Q: What does MACE-MPA-0 (machine-learned potential) give for the BN(110) surface [F-43m, No. 216] (5.1 Å thin film)?
A: The surface energy γ is 2.63 J/m^2.

Task: estimate the PBE result for the (100) surface of PdNiGe2 [Pmn21] (5.3 Å film).
Answer: work function Φ 4.40 eV

Q: What does r2SCAN+D3(BJ)-ATM give for RuLuB4 [Pbam, No. 55]?
A: The D(E) averaged from about 0.4 eV below to about 0.4 eV above E_F is 0.180 states/eV per atom.

Task: estimate the r2SCAN result for Pb substituting for Ag in SrAgAs [P63/mmc] (1 in 8).
Answer: cell parameter a 4.564 angstrom, length of lattice vector c 8.592 angstrom, average distance from the impurity site to the 3 nearest atoms 2.846 angstrom and lattice volume change on a per-atom basis 3.676 %

Task: estimate the PBEsol result for the (100) surface of ZrCuSn2 [P4/nmm] (4.1 Å film).
Answer: mean nearest-neighbor separation 2.648 angstrom, slab thickness between the outermost nuclei 3.058 angstrom and min. internuclear distance 2.590 angstrom

Task: estimate the SevenNet-0 (machine-learned potential) result for K2HN [R3m, No. 160].
Answer: volume 20.6 Å3/atom

Q: What does HSE06@PBE give for Ge_Si[0] (site 3 of 4) in ordered Ge0.3Si0.7 [C2, No. 5] (cell size N_atoms = 30)?
A: The calculated widest band gap in the vicinity of the Fermi level is 1.095 eV and the calculated HOMO-LUMO gap is 1.095 eV.
When Ge0.3Si0.7 (alloy, amorphous) is measured, the optical gap is 1.5 eV (film, hydrogenated amorphous alloy).

Task: estimate the PBEsol result for F_O (4-fold site) in RuZrSr2O6 [I4/m, No. 87] (with 16.7% fluorine).
Answer: D(E) averaged from about 0.4 eV below to about 0.4 eV above E_F 0.365 states/eV per atom, electron spin polarization in an energy window around E_F -53.34 %, total spin moment per cell 0.999 μB and highest spin moment of any atom 0.743 μB

Q: What does HSE06 give for GaAlAsP [I212121]?
A: The calculated widest band gap in the vicinity of the Fermi level is 2.111 eV and the calculated HOMO-LUMO gap is 2.111 eV.

Task: estimate the PBEsol result for the B2Te5(100) surface [I4/m, No. 87] (7.6 Å thin film).
Answer: surface energy γ 0.26 J/m^2

Task: estimate the BLYP result for HfTi4N5 [I4/m] (remark: doubtful: it includes the strain energy of another functional's geometry).
Answer: formation enthalpy -1.63 eV/atom

Q: What does r2SCAN+D3(BJ) give for Sb_S (site 1 of 7) in W3NbS7Se [P3m1, No. 156] (substituted fraction x = 1/21)?
A: The cell parameter a is 3.206 angstrom, the length of lattice vector c is 25.45 angstrom, the average distance from the impurity site to the 3 nearest atoms is 2.928 angstrom and the lattice volume change on a per-atom basis is 1.591 %.

Task: estimate the LDA result for Au2PbPSb [Amm2].
Answer: D(E) averaged from about 0.4 eV below to about 0.4 eV above E_F 0.347 states/eV per atom

Task: estimate the LDA result for S substituting for N (site 2 of 2) in beta-Si3N4 [P63/m] (1 in 16) (remark: doubtful: it includes the strain energy of another functional's geometry).
Answer: substitution energy 6.00 eV

Q: What does r2SCAN give for the PtRu(11-20) surface [P-6m2, No. 187] (6.8 Å thin film)?
A: The work function Φ is 5.02 eV.

Task: estimate the rev-vdW-DF2 result for a sheet of ScSb2Se4Br.
Answer: ionization potential 5.37 eV

Task: estimate the PBEsol result for O_N in ordered Ta0.5Nb0.5N [P-6m2, No. 187] (substituted fraction x = 1/18).
Answer: D(E) averaged from about 0.4 eV below to about 0.4 eV above E_F 0.165 states/eV per atom

Q: What does PBE give for O_i[0] in SnTaS2 [P63/mmc, No. 194] (cell size N_atoms = 32) (remark: doubtful: the k-mesh, or the interpolation on it, may be too coarse)?
A: The D(E) averaged from about 0.4 eV below to about 0.4 eV above E_F is 0.302 states/eV per atom.

Q: What does rev-vdW-DF2 give for a two-dimensional (2D) nanosheet of α-SnSe (1L)?
A: The ionization potential is 4.49 eV.
As measured, SnSe (orthorhombic (GeS-type, Pnma)) has an ionisation energy of 4.92 eV ((100) face, XPS secondary cut-off).

Task: estimate the LDA result for a two-dimensional (2D) nanosheet of AgP2BiSe6 [R-3, No. 148] (2-layer slab).
Answer: ionization potential 5.65 eV

Q: What does PBE give for Ga_Sb[0] (next to 1 Ga and 3 In) in CuPt-ordered In0.5Ga0.5Sb (cell size N_atoms = 28)?
A: The mean outward relaxation of the nearest neighbours around the defect is -0.159 angstrom and the displacement d_max of the most displaced host atom is 0.203 angstrom.

Q: What does HSE06 give for the cubic ZnS(110) surface (7.6 Å thin film)?
A: The ionization potential is 6.76 eV.
When it is measured, the ionisation energy is 7.5 eV ((110) face, photoemission).

Task: estimate the PBE result for CuNiCo [I4mm, No. 107].
Answer: cell parameter a 2.504 angstrom, length of lattice vector c 10.77 angstrom, ρ_calc 8.911 g cm⁻³, mean nearest-neighbor separation 2.465 angstrom and min. internuclear distance 2.445 angstrom

Task: estimate the PBE result for RuCoNi2Si8 [R-3m].
Answer: volume 13.6 Å3/atom